Simulation summary

1. Sc2RuFeO6 (R3): SevenNet-0 (machine-learned potential) incompressibility 147 GPa
2. molybdenum telluride MoTe2, 2D sheet, +4.8% uniaxial strain along a shortest lattice vector: Stillinger-Weber (force field) min. optical phonon freq. at Γ (imag. as negative) 116.4 cm⁻¹
3. titanium tin nitride Ti5SnN6 (C2/m, no. 12): GGA-PBE N(E) within ~0.4 eV of EF 0.463 states/eV per atom
4. Ag5FeGe2O8 (C2): PBE+U formation energy -1.13 eV per atom
5. W: revPBE incompressibility 305 GPa; vs experimental value: bulk modulus 323.2 GPa (298 K, isothermal)
6. chalcopyrite NaPN2 (I-42d, no. 122), -2.4% biaxial strain in the (001) plane: GLLB-SC effective mass of electrons 0.77 m0
7. Ba2GaSbO6 (P4/mmm, no. 123): r²SCAN volume 13.3 Å³/atom
8. BeSc2P2S (P-6m2), at 3 GPa: PBE0 calculated lowest direct band-gap energy E_dir 2.549 eV
9. Co3PdB2 (Fmm2), spins ferromagnetic: GGA-PBE N(E) within ~0.4 eV of EF 1.038 states/eV per atom, spin polarization near the Fermi level -52.03 %, maximum atom-resolved spin moment 1.011 μ_B
10. wurtzite AlAs: PBEsol+D3 volume 22.8 Å³/atom; vs experimental value: AlAs (F-43m): volume 22.67 Å³/atom (diffraction)
11. GeSi5C6 (P31m): GFN1-xTB (tight binding) volume 11.5 Å³/atom
12. TlInSeTe (Ima2, no. 46), +1% biaxial strain in the (010) plane: GGA-PBE effective mass of electrons 0.45 m0
13. yttrium niobium oxide YNbO4 (P-4m2, no. 115): GGA-PBE calculated lowest direct band-gap energy E_dir 2.157 eV; vs experimental value: YNbO4 (C2/c): optical gap 4.4 eV (at an unstated temperature, from Tauc plots of transmittance, on a single crystal)
14. rubidium vanadium bromide RbVBr3 (P63/mmc, no. 194), on the lattice of RbVCl3: GGA-PBE (remark: doubtful: the gap is so narrow that the bands may be crossed or inverted) calculated Eg 0.11 eV
15. Al8P7Sb (Cm, no. 8): GGA-PBE volume 21.9 Å³/atom
16. indium gallium aluminum oxide InGa2AlO6 (Cm, no. 8): RPBE effective mass of electrons 0.26 m0
17. Na2Au2TeSe (P4mm, no. 99), at 0.5 GPa: PET-MAD-S 1.6 (machine-learned potential) min. optical phonon freq. at Γ (imag. as negative) -61.18 cm⁻¹
18. As2Se3 (R-3m, no. 166): PBE+D3 formation energy -0.14 eV per atom; vs experimental value: As2Se3 (P21/c): formation enthalpy -85.9 kJ/mol (at 298 K, by fluorine combustion calorimetry)
19. tungsten molybdenum silicide WMoSi4 (Cmme, no. 67), -2% biaxial strain in the (010) plane: CHGNet 0.3.0 (machine-learned potential) volume 13.4 Å³/atom
20. RuCo3Ge2Si2 (Cm, no. 8), -3% biaxial strain in the (001) plane: GGA-PBE volume 12.9 Å³/atom
21. NiGe (F-43m): GGA-PBEsol volume 18.0 Å³/atom; vs experimental value: NiGe (Pnma): volume 13.40 Å³/atom (diffraction)
22. RuNiSi2 (P21), +1.6% biaxial strain in the (100) plane, other dimensions held: LDA nearest-neighbor distance averaged over all atoms 2.371 Å, minimum first-shell coordination distance d_min of Si 2.360 Å, maximum first-shell Si–neighbour separation r_max 2.947 Å
23. barium lead tin oxide BaPbSn2O6 (P4/mmm, no. 123): SevenNet-l3i5 (machine-learned potential) volume 14.4 Å³/atom
24. CdSn2O5 (Cmcm): GGA-PBE maximum first-shell Cd–neighbour separation r_max 2.489 Å
25. lead hafnium titanium oxide Pb3HfTi2O9 (Pmm2, no. 25): HSE06 calculated lowest direct band-gap energy E_dir 3.562 eV
26. HfSi3C4 (P-4m2, no. 115), on the lattice of TiSi3C4: GGA-PBE calculated Eg 0.49 eV
27. wurtzite GaAs (P63mc): r²SCAN calculated lowest direct band-gap energy E_dir 0.963 eV; vs experimental value: GaAs (F-43m): band gap 1.43 eV (bulk)
28. tetragonal BaO2: r2SCAN+rVV10 elastic modulus C33 159.2 GPa, elastic modulus C44 31.12 GPa, Voigt-Reuss-Hill Poisson ratio ν_VRH 0.283, polycrystalline longitudinal sound velocity 4.890 km s⁻¹, polycrystalline shear wave velocity 2.691 km s⁻¹, elastic Debye temperature θD 352.1 K
29. calcium iron phosphide CaFe2P2 (I4/mmm, no. 139), on the lattice of BaFe2P2: GGA-PBEsol nearest-neighbor distance averaged over all atoms 2.414 Å, ⟨dNN⟩ (Ca site, 22-fold coordination) 3.546 Å
30. rock-salt TiN (Fm-3m): GGA-PBEsol unit cell dimension a 4.205 Å, theoretical density 5.529 g/cm³, nearest-neighbor distance averaged over all atoms 2.102 Å; vs experimental value: a = 4.24 Å (rock salt, 300 K), density 5.4 g/cm³ (cubic, 293 K)
31. magnesium mercury zinc sulfide MgHgZn2S4 (P3m1, no. 156), -1.2% biaxial strain in the (0001) plane: GGA-PBE out-of-plane strain ε⊥ for the (0001) orientation 0.857 %
32. zirconium molybdenum sulfide ZrMoS4 (P2/m, no. 10), at 2 GPa: optB88-vdW N(E) within ~0.2 eV of EF 0.638 states/eV per atom